First-principles data

| Formula | Space group | Case | lab value | Theory | Remark | Result |
|---|---|---|---|---|---|---|
| ScIrSi$_3$ | I4mm | - | - | r²SCAN | - | calculated band gap E$_g$ 0.0 eV |
| VNbCSi | R3m | on the lattice of TaNbCSi | - | GGA-PBEsol | - | calculated band gap E$_g$ 0.0 eV |
| Pd$_5$TlSe | P4/mmm | - | - | r²SCAN | without LO-TO splitting | highest phonon wavenumber at q = 0 (without LO–TO splitting) 197 1/cm |
| ordered Sn$_{0.25}$Si$_{0.75}$O$_2$ | C2/m | - | - | GGA-PBE | - | a-axis length 8.666 angstrom; b-axis length 5.712 angstrom; lattice parameter c 4.399 angstrom; crystal density 5.050 g/cm^3; average nearest-neighbour interatomic distance 1.818 angstrom; lattice angle β of the conventional cell 91.74 deg |
| BiSbS$_3$ | C2 | +3.6% biaxial strain in the (100) plane, other dimensions held | - | PBE+D3(BJ) | doubtful: it relaxed to a cell whose proportions differ from the given one's by over 8% | m$_h$* (harmonic average over directions) 0.739 m0; E$_{strain}$ 14.60 meV per atom; direction-averaged in-plane stress σ$_{ip}$ (positive for tension) 2.396 GPa |
| NaCuClI | R3m | at 2 GPa | - | GGA-PBE | doubtful | atomic volume 26 Å³ per atom |
| InAl$_2$P$_3$ | P3m1 | +2% uniaxial strain along [1-100] | - | MACE-MPA-0 (machine-learned potential) | - | atomic volume 23 Å³ per atom |
| B2 GaNi | Pm-3m | - | - | r²SCAN | - | density of states within about 0.2 eV of the Fermi energy 0.426 states/eV per atom; Fermi-surface average of v$_F$ 7.443 10⁵ m/s; intraband plasma frequency ω$_p$ (isotropic average) 7.168 eV; direction-averaged resistivity scaling figure of merit (ρ$_{0λ}$) 7.387 10⁻¹⁶ Ω m² |
| ordered Cd$_{0.25}$Hg$_{0.75}$Se | P-43m | -0.5% biaxial strain in the (001) plane | - | PET-MAD-S 1.6 (machine-learned potential) | - | E$_{strain}$ 0.127 meV per atom; direction-averaged in-plane stress σ$_{ip}$ (positive for tension) -0.157 GPa |
| GeBi$_2$Sb$_2$Te$_7$ | P-3m1 | - | - | rev-vdW-DF2 | - | atomic volume 33 Å³ per atom |
| fcc nickel | - | - | ordered moment = 0.6 μB (for Ni, reduced to saturation at 0 K) | WC | - | density of states within about 0.2 eV of the Fermi energy 1.702 states/eV per atom; Fermi-surface average of v$_F$ 2.796 10⁵ m/s; spin polarization ratio near the Fermi energy -79.09 %; max. atomic spin moment m$_s$ 0.666 μB |
| B1 zinc(II) oxide | - | - | ZnO (P63mc): longitudinal speed of sound = 5.96 km/s (Voigt-Reuss-Hill average of measured elastic constants), transverse speed of sound = 2.945 km/s (300 K); ZnO (zincite, P63mc): Debye temperature = 410 K (from elastic constants) | MACE-MPA-0 (machine-learned potential) | - | v$_L$ (polycrystal) 6.402 km/s; polycrystalline shear wave velocity 3.178 km/s; Θ$_D$ (elastic) 490.0 K |
| Eu$_2$NiGa$_{10}$ | I4/mmm | - | - | PBE+U | - | max. atomic spin moment m$_s$ 6.730 μB |
| ordered Cd$_{0.25}$Hg$_{0.25}$Zn$_{0.5}$S | P3m1 | +2% biaxial strain in the (0001) plane, other dimensions held | - | HSE06@PBE | - | calculated min. direct gap 1.597 eV |
| rock-salt lead(II) selenide | - | -3% uniaxial strain along [111] | - | GGA-PBE | - | E$_{strain}$ 3.855 meV per atom; stress along the uniaxial loading direction (positive for tension) -1.322 GPa |
| Bi$_2$InSbS$_6$ | R3m | - | - | r2SCAN+rVV10 | doubtful: it includes the strain energy of another functional's geometry | E$_{form}$ -0.5 eV/atom |
| Ti$_2$TaAlC$_2$ | P6$_3$/mmc | -3.6% biaxial strain in the (0001) plane | - | GGA-PBEsol | - | a-axis length 2.978 angstrom; lattice parameter c 18.97 angstrom; crystal density 7.471 g/cm^3; average nearest-neighbour interatomic distance 2.203 angstrom; d$_{min}$(C–first shell) 2.045 angstrom; maximum distance from C to its first-shell neighbors 2.199 angstrom |
| Na4ZrCO6 | C2 | +3% biaxial strain in the (010) plane, other dimensions held | - | GGA-PBE | - | E$_{strain}$ 6.279 meV per atom; direction-averaged in-plane stress σ$_{ip}$ (positive for tension) 2.430 GPa |
| LuGdIn2 | Fm-3m | - | - | PBE+U | - | net magnetic moment μ 1.8 μ_B/atom |
| Ta$_2$TiVC$_4$ | Pmmm | -1.6% biaxial strain in the (010) plane | - | GGA-PBE | - | density of states within about 0.2 eV of the Fermi energy 0.366 states/eV per atom |
| alpha-cristobalite SiO2 | P41212 | +2.4% biaxial strain in the (001) plane | unstrained SiO2 (P41212): volume = 14.27 Å³/atom (diffraction) | GGA-PBE | - | atomic volume 16 Å³ per atom |
| indium sesquioxide (In$_2$O$_3$) | Pbcn | - | In2O3 (Ia-3): band gap = 2.6 eV (298 K, indirect) | GGA-PBE | - | calculated band gap E$_g$ 1.0 eV |
| antifluorite Na2Se | Fm-3m | - | - | LDA | - | average electron effective mass 0.22 m0 |
| carbon (C) | - | 2D sheet, +2% uniaxial strain in its plane, at right angles to a shortest lattice vector | - | CHGNet 0.3.0 (machine-learned potential) | - | E$_{strain}$ 7.269 meV per atom; uniaxial membrane stress (negative in compression) 5.003 N/m |